O4 Si1 Zr1 (I4_1/amd, No. 141) | r2SCAN meta-GGA | atomic volume: 10.9 Å³ per atom [experiment: volume 10.94 Å³/atom (diffraction)]
Cd1 Li6 S4 (P-42m, No. 111) | r²SCANh | atomic volume: 17.4 Å³ per atom
F4 Fe1 (Fdd2, No. 43) | r²SCAN+U | atomic volume: 12.0 Å³ per atom
Co2 Nb1 Si2 V1 (Pmn2_1, No. 31) | DFT (PBEsol) | atomic volume: 12.4 Å³ per atom